Simulation summary

1. Zr$_2$Nb$_2$Ge$_3$ in C2/m, under biaxial strain of +2.25% in the (001) plane, other dimensions fixed: GGA-PBEsol density of states within about 0.2 eV of the Fermi level 0.459 states/eV per atom, energy relative to the unstrained cell 16.77 meV/atom, mean in-plane stress, positive in tension 6.246 GPa
2. Hf2ZrSnS8 in P2/m: HSE06 calculated band gap 1.15 eV
3. NaScS$_2$ in P6$_3$/mmc: LDA volume 19.1 Å³/atom
4. ordered NiGe$_{0.5}$Si$_{0.5}$ in Pmc2$_1$, -0.8% [100] uniaxial strain: r²SCAN lattice constant a 3.351 Å, lattice constant b 5.725 Å, lattice constant c 5.244 Å, density 7.200 g/cm³, mean distance to the nearest neighbour 2.292 Å, shortest distance from Ni to its first shell of neighbours 2.268 Å
5. TiPSe in Immm: RPA@r2SCAN (remark: doubtful: it includes the strain energy of another functional's geometry) formation energy -1.02 eV/atom
6. Hf$_5$Ge$_3$ in P6$_3$/mcm, at a pressure of 16 GPa: r²SCAN lattice constant a 7.718 Å, lattice constant c 5.332 Å, density 13.40 g/cm³, mean distance to the nearest neighbour 2.652 Å, shortest distance from Ge to its first shell of neighbours 2.648 Å, longest distance from Ge to its first shell of neighbours 3.150 Å; vs measured: Hf5Ge3 (P63/mcm) at ambient pressure: a = 7.865 Å (polycrystal, powder X-ray diffraction)
7. AgNa4Cl5 in Immm, on the lattice of KNa4Cl5: GGA-PBEsol calculated band gap 2.54 eV
8. C$_4$H$_4$N$_8$ in P2$_1$/c, at a pressure of 1.5 GPa: DD-RSH-CAM calculated smallest direct gap 4.919 eV
9. Ti$_2$Cu$_3$ in P4/nmm, [100], [001] shear strain component = +2.25%: SevenNet-l3i5 (machine-learned potential) energy relative to the unstrained cell 1.231 meV/atom, shear stress 1.266 GPa
10. In$_2$Al$_3$PAs$_4$ in Imm2, (001) biaxial strain, ε = +1%: evGW@r2SCAN calculated band gap 1.91 eV
11. SrSc$_2$S$_3$O in Cmc2$_1$, (001) biaxial strain, ε = +1.5%: r²SCAN volume 20.0 Å³/atom
12. C6H8N2O4S in P21/m: r2SCAN+D3(BJ) (remark: doubtful) mean electron effective mass 3.11 m_e